{"formula": "Ru4RhCoAl6", "sg": "P4mm", "case": "+0.75% biaxial strain in the (001) plane", "xc": "PET-OMat-S (machine-learned potential)", "energy relative to the unstrained cell [meV/atom]": 1.490, "mean in-plane stress, positive in tension [GPa]": 2.388}
{"formula": "RbAgO", "sg": "I4/mmm, tetragonal", "xc": "PBEsol", "volume [Å³ per atom]": 23.9, "experiment": "volume 23.74 Å³/atom (diffraction)"}
{"formula": "ScCrH2", "sg": "Pmmm, orthorhombic", "case": "[001] axis strained by +2%, remaining dimensions unchanged", "xc": "MACE-MPA-0 (machine-learned potential)", "energy relative to the unstrained cell [meV/atom]": 1.808, "uniaxial stress, positive in tension [GPa]": 2.699}
{"formula": "TiSi", "sg": "Cmmm, orthorhombic", "case": "uniaxially strained by -1% along [100]", "xc": "PBE", "lowest optical phonon at the zone centre (negative if imaginary) [cm⁻¹]": 120.7}
{"formula": "GaAs", "sg": "P6_3/mmc, hexagonal", "xc": "LDA", "density of states within about 0.2 eV of the Fermi level [states/eV per atom]": 0.454, "mean Fermi velocity [10⁵ m/s]": 8.560}
{"formula": "CaAl2HfO6", "sg": "Imm2, orthorhombic", "xc": "revPBE", "mean electron mass [electron masses]": 1.18}
{"formula": "3R-MoSe2", "case": "(0001)-plane biaxial strain: -3%", "xc": "PBE+D3(BJ)", "strain normal to the (0001) plane [%]": 1.888}
{"formula": "Mg6SnO7", "sg": "R-3m", "xc": "MACE-MPA-0 (machine-learned potential)", "remark": "without LO-TO splitting", "top optical phonon [cm⁻¹]": 602}
{"formula": "In2GaAl3S9", "case": "sheet", "xc": "PBEsol", "remark": "doubtful", "electron affinity [eV]": 5.54}
{"formula": "NiGa4", "sg": "I4/mmm, tetragonal", "xc": "PBEsol", "energy of formation [eV per atom]": -0.19}
{"formula": "OsSb2", "sg": "Pnnm, orthorhombic", "case": "[100] axis strained by +2%, remaining dimensions unchanged", "xc": "PBEsol", "remark": "doubtful: the gap is so narrow that the bands may be inverted", "mean electron mass [electron masses]": 0.65}
{"formula": "Ge2As2Te5", "sg": "P-3m1, trigonal", "case": "(0001)-plane biaxial strain: +0.8%", "xc": "rSCAN", "remark": "doubtful: the gap is so narrow that the bands may be inverted", "mean electron mass [electron masses]": 0.06}
{"formula": "Pb2ZrSnO6", "sg": "Pmm2, orthorhombic", "xc": "PBE", "mean electron mass [electron masses]": 0.45}
{"formula": "Ru3Ga4", "sg": "C2/m", "xc": "r²SCAN", "remark": "doubtful: it includes the strain energy of another functional's geometry", "energy of formation [eV per atom]": -0.06}
{"formula": "Ni3Au3Sn2", "sg": "Pmm2, orthorhombic", "xc": "PBEsol", "energy of formation [eV per atom]": -0.04}
{"formula": "VFeBr6", "case": "sheet", "xc": "RPBE", "largest spin moment on one atom [μB]": 3.723}